LaMn7O12 (Im-3) by DFT-HSE06 -> largest spin moment on one atom 3.942 μB [measured: LaMn7O12 (C2/m): ordered moment 3.86 μB (for Mn, the largest, on the A-site manganese, at 1.5 K, by neutron diffraction, on a powder)]
MgVF5 (C2/c, no. 15) by DFT-HSE06 -> largest spin moment on one atom 1.862 μB